Simulation summary

Formula, Symmetry, System, experiment, Method, Remark, Result
KVO3, Pbcm, -, -, r²SCAN+rVV10, -, cohesive energy E_coh 5.45 eV/atom
spinel Cr2ZnO4, -, -, -, PBE0, in its own antiferromagnetic order, net spin moment 0.00 μ_B/atom
Nowotny–Juza ZnLiN, -, -, band gap = 1.98 eV (photoacoustic spectroscopy), vdW-DF-cx, -, calculated minimum direct band gap 0.64 eV
MoI2, Cmce, -, "a = 15.803, b = 12.562, c = 12.562 Å (diffraction, on the paper's own axes)", RPBE, it relaxed far from the starting structure, cell parameter a 19.209 Å; b lattice parameter 13.226 Å; unit-cell edge length c 13.225 Å
AgAsSe2, R-3m, r2SCAN-optimized structure, "AgAsSe2 (rocksalt (B1), Fm-3m): band gap = 0.9 eV", DD-r²SCANH with spin-orbit coupling, -, calculated energy band gap 0.22 eV
Zn2MoO4(TeO3), P21, -, -, r²SCAN+D3, D3 may have made this false, calculated minimum direct band gap 3.82 eV
ZnTe, F-43m, -, volume = 28.22 Å³/atom (diffraction), "r²SCAN+rVV10, at 300 K with vibrations", -, volume 28.4 Å^3/atom
ceria (CeO2), Fm-3m, -, zone-centre LO phonon = 597 cm⁻¹ (fluorite), HSEsol, -, NAC-corrected ω_max at Γ 599 1/cm; Γ-point LO phonon wavenumber 599 1/cm
rhombohedral Bi2Te3, R-3m, -, "bulk modulus = 32.5 GPa (alpha, rhombohedral tetradymite)", "r²SCAN+D4, Reuss's bound, as under hydrostatic pressure", -, bulk modulus 24 GPa
1T-ZrS2, P-3m1, -, "a = 3.66, c = 5.825 Å (hexagonal)", vdW-DF-cx, -, cell parameter a 3.635 Å; unit-cell edge length c 5.790 Å
calcite-type FeBO3, -, -, -, optB88-vdW, without LO-TO splitting, ω_max(Γ) 1151 1/cm
NbCsB2O6, Pmn2_1, -, "a = 7.527, b = 3.988, c = 9.717 Å (diffraction, on the paper's own axes)", PBEsol, -, cell parameter a 7.575 Å; b lattice parameter 3.975 Å; unit-cell edge length c 9.757 Å
USi2, I4_1/amd, -, a = 3.98 Å (X-ray diffraction), OFR2, -, cell parameter a 3.934 Å; unit-cell edge length c 14.060 Å
TiBa2Ge2O8, Cmm2, -, -, PBE+D3, -, calculated minimum direct band gap 3.87 eV
MnTbO3, Pnma, -, "highest zone-centre phonon = 644.4 cm⁻¹ (orthorhombic perovskite, single crystal, 300 K, far-infrared reflectivity)", HSE06+D3, without LO-TO splitting, ω_max(Γ) 694 1/cm
spinel WAg2O4, -, -, a = 9.35 Å (powder), SCAN, -, cell parameter a 9.319 Å
B2 YRh, Pm-3m, -, -, MS2, -, net spin moment 0.00 μ_B/atom
SbAs, R3m, -, SbAs (R-3m): volume = 25.35 Å³/atom (diffraction), rev-vdW-DF2, -, volume 26.3 Å^3/atom
CsOs2O6, Fd-3m, -, Debye temperature = 232 K (β-pyrochlore), vdW-DF2, -, longitudinal wave velocity vl 5.59 km/s; shear wave velocity 3.25 km/s; θ_Debye 429 K
brannerite-type MgV2O6, C2/m, -, "a = 9.279, b = 3.502, c = 6.731 Å (powder, X-ray diffraction, on the paper's own axes)", revPBE+D3, -, cell parameter a 9.386 Å; b lattice parameter 3.433 Å; unit-cell edge length c 6.812 Å; interaxial angle β 112.23 deg
buetschliite (K2CaC2O6), -, -, -, optB88-vdW, -, elastic stiffness coefficient c33 55.5 GPa; elastic stiffness coefficient c44 12.5 GPa; elastic stiffness coefficient c66 43.4 GPa
RhGe, Pnma, -, "a = 5.704, b = 3.215, c = 6.504 Å (orthorhombic MnP-type, Pnma setting, single crystal X-ray diffraction, on the paper's own axes)", PBE, -, cell parameter a 5.720 Å; b lattice parameter 3.334 Å; unit-cell edge length c 6.496 Å
InCsCl3, I4/m, -, -, RPBE, -, volume 38.0 Å^3/atom
cochromite (Cr2CoO4), -, -, "a = 8.331 Å (cubic spinel, 300 K, powder XRD)", revPBE+D3, D3 may have made this false, cell parameter a 8.304 Å